Simulation summary

Sr4CuAuSb2 (strontium copper gold antimonide) (P4/mmm) (using the Sr4CuAuBi2 cell parameters) was studied in r2SCAN, where its theoretical smallest direct gap equals 0.595 eV. In2HfCl6 (indium hafnium chloride) (P-3m1) was studied in rev-vdW-DF2, where its theoretical smallest direct gap equals 3.365 eV. ilmenite TiCdO3 was studied in LDA (VWN), where its theoretical smallest direct gap equals 2.989 eV. In experiments on TiCdO3 (R-3), the band gap is 3.98 eV (film, 125.07 nm, UV-Vis transmission). Within HSE06, Zn3Hg5Se4Te4 (Cm) is found to have a theoretical smallest direct gap of 0.181 eV.